Calculated properties

When Zr2VCN [C2] is calculated with PBEsol, the volume is 12.9 Å³/atom.
When Sc2InAlN4 [#160] is calculated with r²SCAN, the volume is 10.9 Å³/atom.
We ran HSE06 on GaIn4As5 [#8] and found that its volume is 27.3 Å³/atom.
We ran LDA on caesium peroxide (CsO) [#64] (+2.25% uniaxial strain along [010]) and found that its volume is 24.2 Å³/atom. In experiments on unstrained CsO (Immm), the volume is 26.11 Å³/atom (diffraction).
We ran r²SCAN-L on Cd3S2Se [#36] and found that its volume is 26.7 Å³/atom.
When Si6C3SnGe2 [#42] is calculated with HSE06, the volume is 17.0 Å³/atom.
When MnRu2As [#225] is calculated with HISS, the volume is 13.3 Å³/atom.
When BeMg3SeTe2S [#8] is calculated with r²SCAN, the volume is 26.2 Å³/atom.